Computed values

We ran r2SCAN on Ag4Cu5 in C2/m and found that its a is 9.613 Å, its b is 2.840 Å, its unit cell dimension c is 9.971 Å, its crystal density is 9.788 g/cc, its average nearest-neighbor distance is 2.560 Å and its β (conventional cell) is 110.9 degrees.
We ran r2SCAN on a Si-for-Sb substitution in Hf4C2SbTe in P-6m2, no. 187 (sublattice concentration 1/4) and found that its a is 3.454 Å, its unit cell dimension c is 13.34 Å, its average bond length at the dopant site (6 nearest neighbors) is 2.912 Å and its volumetric strain based on volume per atom is -1.266 %.
When Ti2FePt in P4/mmm, no. 123 is calculated with r2SCAN, the a is 2.868 Å, the unit cell dimension c is 6.843 Å, the crystal density is 10.22 g/cc, the average nearest-neighbor distance is 2.594 Å and the minimum interatomic distance is 2.530 Å.
In experiments on CsLi2H3O3 (P21/m), a = 6.519, b = 5.271, c = 6.401 Å (on the paper's own axes). We ran r2SCAN on CsLi2H3O3 in P21/m, no. 11 and found that its a is 6.309 Å, its b is 5.294 Å and its unit cell dimension c is 6.353 Å.
We ran r2SCAN on Ti3Mo3Al2 in R32, no. 155 and found that its a is 7.102 Å and its unit cell dimension c is 8.624 Å.
When Cl substituting for B in WB in C2/c (1 in 14) is calculated with r2SCAN, the a is 3.178 Å, the b is 8.656 Å, the unit cell dimension c is 3.143 Å, the average bond length at the dopant site (2 nearest neighbors) is 2.288 Å and the volumetric strain based on volume per atom is 4.478 %.
When a Lu-for-Ba substitution in BaCa2ZnSe4 in Cmcm, no. 63 (16.7% Lu doping) is calculated with r2SCAN, the a is 4.218 Å, the b is 14.09 Å, the unit cell dimension c is 14.51 Å, the average bond length at the dopant site (6 nearest neighbors) is 2.986 Å and the volumetric strain based on volume per atom is -1.621 %.
We ran r2SCAN on YC in C2/m, no. 12 and found that its a is 12.37 Å, its b is 3.524 Å, its unit cell dimension c is 8.899 Å, its crystal density is 4.596 g/cc, its average nearest-neighbor distance is 1.903 Å and its β (conventional cell) is 131.2 degrees.
As measured, CuGaSe2 (I-42d) has a = 5.61, c = 11 Å (chalcopyrite, 298 K). We ran PBEsol on chalcopyrite CuGaSe2 and found that its a is 5.590 Å and its unit cell dimension c is 11.12 Å.
When Ce substituting for La in La6Ga2NO in I4/mmm (1 in 18) is calculated with PBEsol, the a is 7.024 Å, the unit cell dimension c is 9.873 Å, the average bond length at the dopant site (2 nearest neighbors) is 2.397 Å and the volumetric strain based on volume per atom is -0.615 %.
When an Au-for-Cu substitution in stannite-type Cu2HgSnSe4 (sublattice concentration 1/8) is calculated with r2SCAN, the a is 5.899 Å, the unit cell dimension c is 11.52 Å, the average bond length at the dopant site (4 nearest neighbors) is 2.588 Å and the volumetric strain based on volume per atom is 1.473 %.
We ran PBEsol on Ge7S2SeTe4 in Cm, no. 8 and found that its a is 6.964 Å, its b is 4.025 Å and its unit cell dimension c is 23.59 Å.
When a sheet of Th2S2SeH2 is calculated with HSE06, the a is 4.015 Å and the vertical distance between the top and bottom atoms is 7.253 Å.
When ordered HfS0.6SeTe0.4 in P3m1, no. 156 is calculated with r2SCAN+D3(BJ), the a is 3.750 Å and the unit cell dimension c is 31.23 Å.
When a Te-for-S substitution (site 1 of 7) in ordered Hf0.75Zr0.25S1.75Se0.25 in P3m1, no. 156 (sublattice concentration 1/28) is calculated with r2SCAN+D3(BJ), the a is 3.664 Å, the unit cell dimension c is 23.92 Å, the average bond length at the dopant site (3 nearest neighbors) is 2.883 Å and the volumetric strain based on volume per atom is 1.657 %.
We ran r2SCAN on Zr4CuGa in P4/mcc, no. 124 and found that its a is 6.720 Å, its unit cell dimension c is 5.252 Å, its crystal density is 6.975 g/cc, its average nearest-neighbor distance is 2.768 Å and its minimum interatomic distance is 2.626 Å.
We ran r2SCAN on MgZr3N in Pmmm, no. 47 and found that its a is 3.331 Å, its b is 4.427 Å and its unit cell dimension c is 6.488 Å.
We ran r2SCAN on Mn substituting for Ag in AgCu2PS4 in Pmn21 (1 in 4) and found that its a is 7.573 Å, its b is 6.307 Å, its unit cell dimension c is 6.156 Å, its average bond length at the dopant site (4 nearest neighbors) is 2.388 Å and its volumetric strain based on volume per atom is -0.474 %.
When V6PtGa in Pm-3, no. 200 is calculated with r2SCAN, the a is 4.769 Å.
We ran r2SCAN on a S-for-Sb substitution in CaZnSbH in R3m, no. 160 (sublattice concentration 1/8) and found that its a is 4.271 Å, its unit cell dimension c is 15.81 Å, its average bond length at the dopant site (3 nearest neighbors) is 2.562 Å and its volumetric strain based on volume per atom is -2.388 %.
When an Au-for-Fe substitution in FeNi5 in Amm2, no. 38 (sublattice concentration 1/6) is calculated with r2SCAN, the a is 4.065 Å, the b is 2.489 Å, the unit cell dimension c is 12.93 Å, the average bond length at the dopant site (12 nearest neighbors) is 2.557 Å and the volumetric strain based on volume per atom is 1.760 %.
When Rb2HfCl6 in R-3, no. 148 is calculated with PBEsol, the a is 7.140 Å, the unit cell dimension c is 17.49 Å, the crystal density is 3.626 g/cc, the average nearest-neighbor distance is 2.691 Å and the minimum interatomic distance is 2.443 Å.
We ran PBEsol on Zr7SnNb2C4N6 in Cm (far pair) and found that its a is 11.21 Å, its b is 6.476 Å, its unit cell dimension c is 13.73 Å and its d_min(Sn–Sn) is 5.388 Å.
When Sb substituting for Te (site 2 of 2) in Pt2SSe2Te in Cm (16.7% Sb) is calculated with r2SCAN+D3(BJ), the a is 12.22 Å, the b is 3.759 Å, the unit cell dimension c is 12.51 Å, the average bond length at the dopant site (3 nearest neighbors) is 2.646 Å and the volumetric strain based on volume per atom is -1.136 %.